Computed values

Compound & Space group & Case & Functional & Remark & Result & experiment \\
\hline
SnHfO₃ & Pm-3m & under 6 GPa & DFT-PBEsol & without LO-TO splitting & highest zone-center phonon frequency 640 cm⁻¹ & - \\
MgZrN₂ & Ima2 & - & DFT-PBEsol & - & density 3.453 g/cm³; mean distance to the nearest neighbour 2.026 Å; lattice constant a 5.884 Å; lattice constant b 8.159 Å; lattice constant c 5.752 Å; mean distance from the Mg site to its 3 nearest neighbours 2.060 Å & - \\
TiTa₅Al₂C₄ & P3m1 & -2.4% uniaxial deformation along [11-20] & DFT-PBEsol & - & calculated band gap 0.00 eV & - \\
KScZr₂O₆ & Pmm2 & - & SCAN & - & mean electron effective mass 2.59 electron masses & - \\
TaMoB4 & P-6m2 & - & PET-OMat-S (machine-learned potential) & - & elastic constant C44 220.5 GPa & - \\
NaO3F & P213 & - & DFT-PBEsol & - & static dielectric constant 6.5 & - \\
NiCuAl & Cm & +2.4% uniaxial deformation along [001] & DFT-PBEsol & - & calculated band gap 0.00 eV & - \\
Sc₂BC₂ & I4/mmm & - & DFT-PBE & - & density of states within about 0.2 eV of the Fermi level 0.382 states/eV per atom; Drude plasma energy (mean over directions) 3.801 eV; Drude plasma energy (in the basal plane) 2.889 eV; Drude plasma energy (along c) 5.162 eV; resistivity times mean free path, ρλ (mean over directions) 15.58 10⁻¹⁶ Ω m²; resistivity times mean free path, ρλ (in the basal plane) 20.88 10⁻¹⁶ Ω m² & - \\
orthorhombic cesium lead bromide & - & - & DFT-PBEsol & - & formation energy -1.43 eV per atom & - \\
CdZnS₂ & P3m1 & - & DFT-PBE & - & elastic constant C13 39.32 GPa; elastic constant C33 111.0 GPa; elastic constant C44 19.44 GPa; Poisson's ratio (Hill average) 0.331; longitudinal speed of sound in a polycrystal 4.526 km/s; transverse speed of sound in a polycrystal 2.277 km/s & - \\
magnesium metagermanate & C2/m & +3% (001) biaxial strain, out-of-plane dimension fixed & HSE06@PBE & - & calculated band gap 4.10 eV & unstrained MgGeO3 (Pbca): optical gap = 5.68 eV (polycrystal, 295 K, diffuse reflectance) \\
hafnium ditelluride & P-3m1 & - & PBE+D3(BJ) & - & density of states within about 0.2 eV of the Fermi level 0.295 states/eV per atom; mean Fermi velocity 5.183 10⁵ m/s & - \\
NaCl-type gallium arsenide & - & - & DFT (LDA) & - & volume 18.6 Å³ per atom & GaAs (F-43m): volume = 22.59 Å³/atom (diffraction) \\
rock-salt silver chloride & Fm-3m & (001) in-plane biaxial strain of -0.5% & DFT (LDA) & - & static dielectric constant 11.3 & unstrained AgCl (rock salt (B1), Fm-3m): static permittivity = 12.3 (at 1 MHz) \\
perovskite barium stannate & - & -1% uniaxial deformation along [001] & DFT (r2SCAN) & - & volume 14.1 Å³ per atom & unstrained BaSnO3 (Pm-3m): volume = 13.87 Å³/atom (diffraction) \\
Na2MgC2O6 & R-3 & - & DFT (LDA) & - & calculated smallest direct gap 4.705 eV & - \\